First-principles data

## FeNi2W7 in Amm2
PET-OMat-S (machine-learned potential) results
volume: 14.6 Å³/atom

## Al2As3In in P3m1
PBEsol results
formation energy: -0.33 eV/atom

## LaPt5 in P6/mmm
PBEsol results
formation energy: -0.73 eV/atom

## BiSSb3Se2Te3, atomically thin sheet
PBEsol results
mean distance to the nearest neighbour: 2.866 Å
height between the outermost atoms: 7.199 Å
lattice constant a: 4.120 Å
lattice constant b: 7.139 Å
mean distance from Te to its 3 nearest neighbours: 2.983 Å
mean distance from S to its 3 nearest neighbours: 2.674 Å

## Mg4ZnO5 in Immm
rigid-ion Morse (force field) results
remark: without LO-TO splitting
highest zone-center phonon frequency: 676 cm-1

## LaLuO6Y2 in Pm, substitutional hafnium on the yttrium site (7-fold site), on 1 of 6 sublattice sites
r2SCAN results
net spin moment of the cell: 1 μB
largest spin moment on one atom: 0.070 μB

## CaLiSn in P-6m2, substitutional zinc on the lithium site (3-fold site), on 1 of 12 sublattice sites
rev-vdW-DF2 results
remark: doubtful
density of states within about 0.4 eV of the Fermi level: 0.337 states/eV per atom

## Na3S2SbSe2 in Fmm2
PBE results
transverse speed of sound in a polycrystal: 1.557 km/s
elastic Debye temperature: 175.0 K

## Ag in Fm-3m, (111) surface, 4.7 Å film
PBEsol results
work function: 4.55 eV
experiment: work function 4.5 eV (single crystal, (111) face, 298 K, UPS secondary electron cutoff)

## rock-salt TiN in Fm-3m, (001) surface, 10.5 Å film
PBE results
calculated band gap: 0.00 eV
experiment: bulk TiN (rock-salt (B1), Fm-3m): band gap 0 eV (a metal, no gap)

## CuGaSSe (0 1 0) surface in Cc, 11.5 Å slab
SevenNet-0 (machine-learned potential) results
surface energy: 0.36 J/m2

## CGe4Si3Sn2 (0 1 0) surface in Imm2, 6.0 Å slab
r2SCAN results
work function: 4.91 eV

## Cd2Hg3Se2Te3 (0 1 0) surface in Cm, 9.2 Å slab
r2SCAN results
mean distance to the nearest neighbour: 2.672 Å
distance between the film's outermost nuclei: 7.544 Å
shortest distance between two atoms: 2.598 Å

## Cd2S4TeZn3 (11-20) surface in R3m, 6.1 Å slab
PET-OMat-S (machine-learned potential) results
surface energy: 0.22 J/m2

## PbSe, (110) slab, ~9 Å thick, outermost Pb replaced by Mg
HSE06@PBE results
ionization energy: 5.17 eV

## β-OPb in Pbcm
rVV10 results
calculated smallest direct gap: 2.034 eV
experiment: OPb (P4/nmm): smallest direct gap 2.84 eV (300 K, optical absorption)